Relaxed structures from a DFT study of Mn on Zr's site in ZrO2 (P21/c)

They can include metastable forms and reference structures, such as a clean host or a free molecule. Learned potentials proposed many of the starting structures, and made any amorphous part.

A periodic cell (MnO48Zr23, charge -2, net moment 5 μB), relaxed in DD-RSH-CAM with forces of up to 0.11 eV/Å left:
72
Lattice="6.0144 -5.2253 -5.2696 6.0144 5.2253 -5.2696 3.4302 0 10.5104" pbc="T T T"
O 8.53 0.899 -7.12
Zr 10.282 -0.202 -6.826
Zr 7.338 2.41 -6.365
Zr 7.37 -2.857 -6.349
O 9.062 -1.682 -6.07
O 10.972 1.247 -5.392
O 6.183 3.908 -5.207
O 6.232 -1.259 -5.128
O 11.394 -1.273 -5.134
O 8.129 -3.447 -4.531
O 8.115 1.712 -4.494
Zr 9.78 -2.396 -4.199
Zr 9.83 2.848 -4.161
Zr 6.921 0.224 -3.749
Zr 12.066 0.22 -3.743
O 8.632 -0.883 -3.416
O 5.368 1.312 -2.791
O 10.512 1.347 -2.771
O 5.287 -3.85 -2.71
O 5.83 -1.343 -2.507
O 10.944 -1.331 -2.494
O 5.722 3.803 -2.471
O 2.557 0.894 -1.871
O 7.692 0.913 -1.861
O 12.833 0.906 -1.869
O 7.734 -4.291 -1.772
Zr 4.251 -0.246 -1.548
Zr 9.39 -0.219 -1.535
Zr 14.563 -0.209 -1.538
Zr 6.502 -2.873 -1.129
Zr 6.472 2.388 -1.117
O 3.048 -1.719 -0.791
O 8.199 -1.694 -0.782
O 8.182 3.509 -0.782
O 4.936 1.262 -0.157
O 10.083 1.277 -0.148
O 5.366 -1.263 0.126
O 10.517 -1.262 0.131
O 7.256 -3.502 0.803
O 7.26 1.704 0.775
O 12.406 1.711 0.764
Zr 8.965 -2.391 1.09
Zr 8.955 2.846 1.086
Mn 0.963 0.171 1.544
Zr 6.059 0.221 1.517
Zr 11.211 0.233 1.521
O 7.77 -0.898 1.839
O 12.9 -0.896 1.812
O 7.758 4.319 1.841
O 2.707 -0.954 1.886
O 9.682 -3.899 2.444
O 4.517 1.346 2.475
O 9.645 1.353 2.478
O 10.098 3.888 2.727
O 5.009 -1.342 2.769
O 10.075 -1.345 2.754
O 6.841 0.921 3.392
Zr 3.354 -0.223 3.704
Zr 8.53 -0.234 3.728
Zr 5.634 2.394 4.144
Zr 5.641 -2.829 4.152
O 7.321 -1.687 4.473
O 7.294 3.551 4.471
O 9.136 -3.868 5.003
O 4.096 1.285 5.113
O 9.224 1.26 5.103
O 4.497 -1.268 5.384
O 6.419 1.7 6.013
Zr 8.12 2.867 6.339
Zr 8.149 -2.447 6.357
Zr 5.227 0.219 6.76
O 6.917 -0.928 7.096

A periodic cell (MnO48Zr23, charge +3, net moment 2 μB), relaxed in HSE06 with forces of up to 0.27 eV/Å left:
72
Lattice="6.0144 -5.2253 -5.2696 6.0144 5.2253 -5.2696 3.4302 0 10.5104" pbc="T T T"
O 8.626 0.859 -7.131
Zr 10.313 -0.288 -6.829
Zr 7.473 2.283 -6.457
Zr 7.37 -2.839 -6.368
O 9.053 -1.778 -6.034
O 10.915 1.277 -5.435
O 11.386 -1.295 -5.218
O 6.202 -1.267 -5.143
O 6.109 5.184 -5.029
O 8.104 1.782 -4.464
O 7.937 -3.552 -4.299
Zr 9.883 2.736 -4.224
Zr 9.792 -2.443 -4.144
Zr 12.044 0.198 -3.83
Zr 6.924 0.215 -3.73
O 8.635 -0.891 -3.466
Mn 6.987 -4.886 -3.342
O 5.498 -3.887 -2.802
O 10.492 1.297 -2.815
O 5.348 1.382 -2.736
O 10.975 -1.402 -2.567
O 5.965 3.967 -2.616
O 5.787 -1.309 -2.506
O 7.679 0.858 -1.856
O 12.772 0.855 -1.922
O 7.687 -4.384 -1.758
O 2.524 0.902 -1.815
Zr 14.448 -0.223 -1.734
Zr 9.411 -0.231 -1.575
Zr 4.243 -0.194 -1.505
Zr 6.501 -2.758 -1.098
Zr 6.528 2.383 -1.117
O 8.266 3.453 -0.896
O 3.047 -1.703 -0.768
O 8.236 -1.745 -0.823
O 10.088 1.251 -0.169
O 4.911 1.257 -0.094
O 5.398 -1.285 0.116
O 10.569 -1.296 0.084
O 7.238 -3.501 0.774
O 7.269 1.702 0.757
O 12.409 1.688 0.769
Zr 8.965 -2.403 1.087
Zr 8.994 2.755 1.066
Zr 6.071 0.214 1.517
Zr 11.233 0.167 1.47
O 7.766 4.306 1.716
O 7.774 -0.91 1.836
O 2.444 -0.817 1.787
O 12.928 -0.968 1.869
O 9.635 -3.912 2.478
O 4.457 1.288 2.52
O 9.696 1.273 2.457
O 4.854 -1.37 2.717
O 10.113 -1.384 2.743
O 10.081 3.825 2.805
O 6.823 0.884 3.412
Zr 8.54 -0.233 3.707
Zr 3.467 -0.219 3.823
Zr 5.63 -2.855 4.136
Zr 5.643 2.385 4.136
O 7.345 -1.755 4.455
O 7.472 3.457 4.472
O 9.061 -3.992 5.025
O 4.099 1.257 5.149
O 9.274 1.368 5.109
O 4.533 -1.291 5.405
O 6.392 1.698 6.067
Zr 8.062 -2.352 6.375
Zr 8.02 2.762 6.361
Zr 5.181 0.191 6.821
O 6.883 -0.908 7.12

A periodic cell (MnO48Zr23, charge +1, net moment 2 μB), relaxed in HSE06 with forces of up to 0.16 eV/Å left:
72
Lattice="6.0144 -5.2253 -5.2696 6.0144 5.2253 -5.2696 3.4302 0 10.5104" pbc="T T T"
O 8.56 0.915 -7.107
Zr 10.23 -0.238 -6.79
Zr 7.371 2.401 -6.378
O 9.037 -1.756 -5.988
O 10.927 1.284 -5.451
O 6.256 -1.222 -5.159
O 11.386 -1.273 -5.148
O 6.23 4.196 -4.982
O 8.118 1.705 -4.475
O 7.954 -3.784 -4.393
Zr 9.903 -2.369 -4.152
Zr 9.814 2.83 -4.189
Zr 12.1 0.238 -3.759
Zr 6.914 0.226 -3.745
O 8.595 -0.986 -3.43
O 5.463 -4.007 -2.881
O 10.495 1.334 -2.802
O 5.375 1.375 -2.751
O 5.795 -1.384 -2.533
O 10.979 -1.343 -2.542
O 5.922 3.926 -2.487
O 7.641 -4.423 -1.867
O 12.821 0.92 -1.884
O 2.524 0.906 -1.8
O 7.693 0.863 -1.845
Zr 9.412 -0.23 -1.552
Zr 4.234 -0.222 -1.546
Zr 14.57 -0.144 -1.519
Zr 6.478 -2.833 -1.148
Zr 6.538 2.359 -1.088
O 8.213 -1.754 -0.844
O 3.049 -1.713 -0.781
O 8.226 3.493 -0.792
O 10.084 1.266 -0.15
O 4.912 1.271 -0.119
O 5.386 -1.277 0.101
O 10.538 -1.264 0.091
O 7.26 -3.516 0.732
O 7.253 1.717 0.786
O 12.419 1.701 0.762
Zr 8.961 -2.391 1.052
Zr 8.964 2.854 1.118
Zr 6.056 0.21 1.509
Zr 11.211 0.229 1.497
O 7.762 -0.902 1.818
O 7.779 4.346 1.832
O 2.534 -0.907 1.859
O 12.91 -0.933 1.884
Mn 0.93 0.012 1.851
O 9.681 -3.882 2.406
O 4.481 1.341 2.488
O 9.667 1.344 2.48
O 4.905 -1.335 2.731
O 10.087 -1.333 2.713
O 10.096 3.894 2.796
O 6.83 0.923 3.388
Zr 3.412 -0.229 3.749
Zr 8.519 -0.198 3.713
Zr 10.715 -2.813 4.049
Zr 5.625 -2.831 4.151
Zr 5.663 2.405 4.155
O 7.28 -1.636 4.472
O 7.386 3.543 4.474
O 9.085 -3.716 4.892
O 4.087 1.273 5.088
O 9.222 1.338 5.111
O 4.517 -1.268 5.4
O 6.416 1.734 6.034
Zr 8.135 -2.427 6.297
Zr 8.141 2.892 6.341
Zr 5.239 0.224 6.764
O 6.919 -0.892 7.098
